Computed values

When As_{Te} in a sheet of TiPtSe3Te (12.5% As doping) is calculated with PBE (remark: doubtful), the work function Φ is 4.5 eV.
When Ge2SiC (space group P3m1, #156) is calculated with PBE (remark: doubtful: it includes the strain energy of another functional's geometry), the heat of formation is 0.5 eV per atom.
We ran PET-OMat-S (machine-learned potential) on a ZnSe(110) slab (10.0 Å thick) and found that its specific surface energy is 0.3 J/m². When it is measured, the surface energy is 0.6 J/m² ((110) face, fracture energy, fracture experiments).
We ran PW91 on ZrHf2SiO8 (space group Pmmm, #47) and found that its mean atomic volume is 12 Å^3/atom.
When MgCd2Zn2Te5 (space group R3m, #160) is calculated with r2SCAN+D3(BJ), the computed lowest direct band-gap energy E_dir is 1.296 eV.
When the (010) surface of Nb2As3P (space group Cm) (5.0 Å film) is calculated with optB86b-vdW (remark: doubtful: it includes the strain energy of another functional's geometry), the specific surface energy is 1.9 J/m².
We ran PBE on a neutral Ga vacancy in zinc-blende GaP (space group F-43m) (32-atom cell) and found that its average outward relaxation of the first-neighbor shell around the defect is -0.097 angstrom and its largest displacement of a host atom is 0.097 angstrom.
When a 2D form of 4Ha-NbSe2 (4L) is calculated with r2SCAN, the work function Φ is 5.7 eV. In the lab, NbSe2 (P63/mmc) shows a work function of 5.9 eV.